Within r2SCAN, Zr3Pd2CuZn3 (P-62m) is found to have a volume per atom of 16.9 Å³ per atom.

Within r2SCAN+rVV10, PdAuBi6 (R-3, No. 148) is found to have a volume per atom of 27.8 Å³ per atom.

Within r2SCAN, Sc6C2Bi3 (I4/mmm, No. 139) is found to have a volume per atom of 21.8 Å³ per atom.

Within r2SCAN, Rb3HSe2O8 (C2/m) is found to have a volume per atom of 17.1 Å³ per atom. Experiment gives Rb3HSe2O8 (C2) a volume of 16.71 Å³/atom (4 K, diffraction).

Zr4CTe5 (C2/m, No. 12) was studied in r2SCAN+rVV10, where its volume per atom equals 24.9 Å³ per atom.

VRh2Cu (P4/mmm, No. 123) was studied in r2SCAN, where its volume per atom equals 13.0 Å³ per atom.

Within r2SCAN, CeY3N4 (Cmmm, No. 65) is found to have a volume per atom of 15.1 Å³ per atom.

Ca5AuSi2 (I4/mcm, No. 140) was studied in r2SCAN, where its volume per atom equals 27.3 Å³ per atom.

Within r2SCAN, LiLuCu2F8 (I422) is found to have a volume per atom of 11.4 Å³ per atom.

Within r2SCAN, Mg2MnPd8 (C2/m, No. 12) is found to have a volume per atom of 15.2 Å³ per atom.

Ca2Rh3PdSb4 (P-4m2, No. 115) was studied in r2SCAN, where its volume per atom equals 21.6 Å³ per atom.

Within r2SCAN, CrPt2Sn4 (R-3m, No. 166) is found to have a volume per atom of 21.6 Å³ per atom.